Computed values

H₄PdSr in Immm, no. 71, +4.5% shear strain between [001] and [100] by HSE -> calculated smallest direct gap 3.271 eV, energy relative to the unstrained cell 0.643 meV/atom, shear stress 0.371 GPa
O₈SSeTe₂ in Cm, no. 8, +3% biaxial strain in the (010) plane, other dimensions held by PBEsol+D3(BJ) -> calculated smallest direct gap 3.113 eV
AlAuS₂ in C2/c, no. 15, +0.75% biaxial strain in the (001) plane by DD-r2SCANH -> calculated smallest direct gap 2.327 eV
rhombohedral BiFeO₃ in R3c, no. 161, +1% biaxial strain in the (10-10) plane by HSE -> calculated smallest direct gap 3.621 eV, largest spin moment on one atom 4.062 μB, energy relative to the unstrained cell 0.856 meV/atom, mean in-plane stress, positive in tension 1.086 GPa; vs observed: BiFeO3 (R3c): ordered moment = 3.9 μB (for Fe, give or take 0.2, including the spin that spreads onto neighbouring oxygen, at 5 K, by inelastic neutron scattering, on a single crystal)
Al₂GaP₃ in P3m1, no. 156, -0.8% uniaxial strain along [0001] by r²SCAN -> calculated smallest direct gap 2.470 eV
ε-In₂S₃ by HSE -> calculated smallest direct gap 1.626 eV; vs observed: In2S3 (β, I41/amd): smallest direct gap = 2.03 eV (300 K, optical)
cubic perovskite O₃SiSr, +3% uniaxial strain along [110] by HSE -> calculated smallest direct gap 4.911 eV
HgMgO₂ in R3̄m, no. 166 by HSE -> calculated smallest direct gap 3.734 eV